DFT results

With r²SCAN, we obtain for Al9Ni2Ca (space group I41/amd) a cell volume per atom of 16.0 Å³ per atom.
Calculations on C17H13ClO2 (space group P21) with r2SCAN+rVV10 yield a cell volume per atom of 9.9 Å³ per atom.
With r2SCAN+rVV10, we obtain for Sr8AuSb5 (space group I-4) a cell volume per atom of 34.8 Å³ per atom.
With r²SCAN, we obtain for GaCoZr4 (space group P4/mcc) a cell volume per atom of 19.5 Å³ per atom.
Calculations on Ga4CuNi2Y (space group R-3m) with r²SCAN yield a cell volume per atom of 15.3 Å³ per atom.
Calculations on C4H5N3O5 (space group P-1) with r2SCAN+rVV10 yield a cell volume per atom of 9.2 Å³ per atom. Measurements on it find a volume of 9.84 Å³/atom (170 K, diffraction).
Calculations on C8H16B2CaN4 (space group Ccce) with r2SCAN+rVV10 yield a cell volume per atom of 10.0 Å³ per atom.
With r²SCAN, we obtain for Ni5PtZn6 (space group Cmmm) a cell volume per atom of 12.1 Å³ per atom.
With r²SCAN, we obtain for Eu2NiRhIn4 (space group Amm2) a cell volume per atom of 22.5 Å³ per atom.
With r²SCAN, we obtain for Mn5Cr4V (space group P4/mmm) a cell volume per atom of 14.0 Å³ per atom.
Calculations on UTl2RbI6 (space group R3) with r2SCAN+U yield a cell volume per atom of 50.6 Å³ per atom.
With r2SCAN+rVV10, we obtain for C5H4AgN5O4 (space group P21/c) a cell volume per atom of 10.5 Å³ per atom.
Calculations on In4ZnCdO8 (space group R3m) with r²SCAN yield a cell volume per atom of 13.3 Å³ per atom.
With r²SCAN, we obtain for Y3Au4Al2 (space group C2/m) a cell volume per atom of 21.2 Å³ per atom.
Calculations on GaInPb2S5 (space group Cmc21) with r²SCAN yield a cell volume per atom of 23.6 Å³ per atom.
Calculations on Nb3NaTe4O16 (space group P21/m) with r²SCAN yield a cell volume per atom of 14.2 Å³ per atom. In the lab, it shows a volume of 14.08 Å³/atom (diffraction).
Calculations on RhPb2 (space group I4/mcm) with r²SCAN yield a cell volume per atom of 22.2 Å³ per atom. When it is measured, the volume is 21.64 Å³/atom (diffraction).
With r²SCAN, we obtain for Ca2Rh3Al9 (space group Cmcm) a cell volume per atom of 16.9 Å³ per atom.
Calculations on ZrNi3S3 (space group R-3) with r²SCAN yield a cell volume per atom of 14.9 Å³ per atom.
With r²SCAN, we obtain for Zn5Rh6Nb (space group Cmmm) a cell volume per atom of 13.7 Å³ per atom.
With r2SCAN+rVV10, we obtain for NiNb2Te2Se4 (space group C2/m) a cell volume per atom of 24.0 Å³ per atom.
With r2SCAN+rVV10, we obtain for Tl6Te3S (space group C2/m) a cell volume per atom of 32.3 Å³ per atom.
Calculations on VInSr2O6 (space group Fm-3m) with r²SCAN yield a cell volume per atom of 12.6 Å³ per atom.
With r²SCAN, we obtain for Ac2PbSrO6 (space group R3) a cell volume per atom of 17.2 Å³ per atom.
Calculations on UCa2Rb3S6 (space group C2/m) with r2SCAN+rVV10 yield a cell volume per atom of 27.4 Å³ per atom.
With r²SCAN, we obtain for In3AuBa2 (space group Cm) a cell volume per atom of 31.1 Å³ per atom.
With r²SCAN, we obtain for Pd2RuY5 (space group Pbam) a cell volume per atom of 24.7 Å³ per atom.
Calculations on MnGa2Br6Cl2 (space group C2/m) with r2SCAN+U+rVV10 yield a cell volume per atom of 29.6 Å³ per atom.
With r²SCAN, we obtain for ZnCo5Zr2B2 (space group P4/mbm) a cell volume per atom of 11.5 Å³ per atom.
Calculations on ZnLaTlTe3 (space group Cmcm) with r2SCAN+rVV10 yield a cell volume per atom of 33.7 Å³ per atom.
Calculations on FrAs2S4 (space group P-1) with r2SCAN+rVV10 yield a cell volume per atom of 27.5 Å³ per atom.
Calculations on Fe7Y4Ge6 (space group Im-3m) with r²SCAN yield a cell volume per atom of 17.1 Å³ per atom.